Within r²SCAN, Ba1 Li1 (Pm3̄m, #221) is found to have a density of states N(E) averaged over approximately E_F ± 0.2 eV of 1.273 states/eV per atom, an average v_F of 4.179 10⁵ m/s, a Drude plasma energy ħω_p averaged over directions of 3.957 eV and a ρ_0λ averaged over transport directions of 13.83 10⁻¹⁶ Ω m².
Within PBE, MgO (Fm-3m) (remark: without LO-TO splitting) is found to have a highest phonon wavenumber at q = 0 (without LO–TO splitting) of 374 cm^-1. Experiment gives MgO (Fm-3m) a highest zone-centre phonon of 396.5 cm⁻¹ (rocksalt, single crystal, 295 K, infrared reflectance).